We ran r2SCAN+D4 on demicheleite-(Br) (BiSBr) and found that its formation energy per atom is -0.65 eV per atom. In experiments on it, the formation enthalpy is -168 kJ/mol (give or take 0.02, at 298 K, from decomposition pressures).

When InBF4 (F-43m) is calculated with r2SCAN+rVV10, the formation energy per atom is -2.70 eV per atom.

When TiOF (Pmn21) is calculated with DFT-r2SCAN, the formation energy per atom is -3.35 eV per atom.

We ran r2SCAN+rVV10 on BaMo3Se3 (P63/m) and found that its formation energy per atom is -0.98 eV per atom.

When Ni3AuN (Pm-3m) is calculated with DFT-r2SCAN, the formation energy per atom is -0.04 eV per atom.

We ran r2SCAN+rVV10 on ThIr3B2 (P6/mmm) and found that its formation energy per atom is -0.74 eV per atom.

When CsAg4Sb2 (Cmmm) is calculated with DFT-r2SCAN, the formation energy per atom is -0.14 eV per atom.

When Li6GeBr8 (Fm-3m) is calculated with r2SCAN+rVV10, the formation energy per atom is -1.49 eV per atom.

We ran DFT-r2SCAN on Li2TlCu2Te3 (P-4m2) (NM calculation) and found that its formation energy per atom is -0.49 eV per atom.

We ran r2SCAN+rVV10 on C2H2I2 (P21/c) and found that its formation energy per atom is 0.24 eV per atom.

We ran r2SCAN+rVV10 on NaSc4Se5 (I4/m) and found that its formation energy per atom is -1.83 eV per atom.

We ran DFT-r2SCAN on DyIrSi3 (I4mm) and found that its formation energy per atom is -0.83 eV per atom.

When Rb2B2Se7 (C2/c) is calculated with r2SCAN+rVV10, the formation energy per atom is -0.62 eV per atom.

When AgBiP2S6 (R3) is calculated with DFT-HSE06, the formation energy per atom is -0.33 eV per atom.

We ran DFT-r2SCAN on RbZn(NO2)3 (R3) and found that its formation energy per atom is -0.70 eV per atom.

When Ti3PtN (I4/mcm) is calculated with DFT-PBE, the formation energy per atom is -1.23 eV per atom.

When BaSrTi2O6 (Cm) is calculated with r2SCAN+rVV10, the formation energy per atom is -3.51 eV per atom.

We ran DFT-PBEsol on CuS (R-3m) and found that its formation energy per atom is -0.15 eV per atom. As measured, CuS (hexagonal, P63/mmc) has a formation enthalpy of -53 kJ/mol.

When HgAs2 (P-3m1) is calculated with r2SCAN+D4, the formation energy per atom is 0.02 eV per atom.

We ran rev-vdW-DF2 on Ba5Sb2Te4F8 (Fmm2) and found that its formation energy per atom is -2.75 eV per atom.

We ran optB86b-vdW on Zr2PCl2 (P-3m1) and found that its formation energy per atom is -1.73 eV per atom.

When LuAlB4 (Cmmm) is calculated with DFT-r2SCAN, the formation energy per atom is -0.54 eV per atom.

We ran r2SCAN+U on LiCuO2 (C2/m) (NM calculation) and found that its formation energy per atom is -1.33 eV per atom.

When TmRh4B4 (P42/nmc) is calculated with DFT-r2SCAN, the formation energy per atom is -0.65 eV per atom.

We ran DFT-r2SCAN on CuBe3BS5 (C2221) and found that its formation energy per atom is -0.90 eV per atom.

We ran DFT-r2SCAN on Mg2Pd5HgTl2 (R-3m) and found that its formation energy per atom is -0.40 eV per atom.

When CaYAs2 (R-3m) is calculated with DFT-r2SCAN, the formation energy per atom is -1.41 eV per atom.

When NdPd2As2 (I4/mmm) is calculated with r2SCAN+rVV10, the formation energy per atom is -0.94 eV per atom.

We ran DFT-PBEsol on NaHg (I4/mmm) and found that its formation energy per atom is -0.24 eV per atom. As measured, NaHg (Cmcm) has a formation enthalpy of -42.6 kJ/mol (298 K).

We ran HSE06+D3 on SrCaSe2S2 (C2) and found that its formation energy per atom is -1.59 eV per atom.

We ran rev-vdW-DF2 on NaAcBi2Te (P4/nmm) and found that its formation energy per atom is -0.87 eV per atom.

When Rb4Cd5O7 (C2/c) is calculated with DFT-r2SCAN, the formation energy per atom is -1.25 eV per atom.